Calculated properties

1. CoNi7Ge4 (Pm), neutral V(Ni) (site 5 of 7), 24-atom cell, from the pure elements: PBEsol E_form 0.8 eV
2. Ba2Ag3Se2S2 (I4/mmm): HSE06 D(E) averaged from about 0.2 eV below to about 0.2 eV above EF 0.127 states/eV per atom
3. Ba2Au4AlGe3 (P-4m2), Sr substituting for Ba, 25% Sr: WC D(E) averaged from about 0.4 eV below to about 0.4 eV above EF 0.430 states/eV per atom
4. 1T-NbS2, Cu(Nb), 1 in 9: HSE06+D3(BJ) D(E) averaged from about 0.4 eV below to about 0.4 eV above EF 0.320 states/eV per atom
5. In2Al5Sb7 (I-4m2), neutral V(In), 28-atom cell: r2SCAN maximum spin magnetic moment on a single atom 0.097 μB
6. Pb2Sn2SeTe3 (C2/m), (0 1 0) facet, 8.9 Å film: r2SCAN+rVV10 calculated energy gap 0.8 eV
7. InCuGa2O4 (P-1): r2SCAN D(E) averaged from about 0.4 eV below to about 0.4 eV above EF 0.098 states/eV per atom
8. Fe3CoNi3 (R3m): MACE-MPA-0 (machine-learned potential) bulk elastic modulus 176 GPa
9. Ba2CaB2S6 (C2/m): MS-PBEl (remark: doubtful: it includes the strain energy of another functional's geometry) formation enthalpy -1.5 eV atom⁻¹
10. Ru3Ga2Al, (010) film, about 13 Å thick ({110} on the underlying cubic axes): vdW-DF3-opt1 calculated energy gap 0.0 eV
11. TiS (P63/mmc), Ru substituting for Ti, 1 in 18: PBEsol substitutional energy 2.9 eV
12. In4Ga4Se7Te (Pm), Pb(In) (site 1 of 4), 1 in 8: HSE06+D3(BJ) (remark: doubtful: it includes the strain energy of another functional's geometry) substitutional energy 1.7 eV
13. ZrRhGa (P-62m): r2SCAN lattice parameter a 7.255 Å, c lattice constant 3.330 Å, ρ 8.658 g/cm³, mean nearest-neighbour (NN) spacing 2.668 Å, minimum distance between any two atoms 2.581 Å [measured: a = 7.214, c = 3.367 Å (X-ray diffraction)]
14. CsLaTe2 (R-3m), (11-20) facet, 14.1 Å film: HSEsol E_vac − E_CBM 2.5 eV
15. Sc2ZnN (Cmcm), (0 0 1) facet, 8.8 Å film: PET-OMat-S (machine-learned potential) surface energy γ 1.2 J/m²
16. V3Co13 (Amm2), neutral Co vacancy (site 6 of 7), 32-atom cell, V-rich: r2SCAN (remark: doubtful) E_form 1.8 eV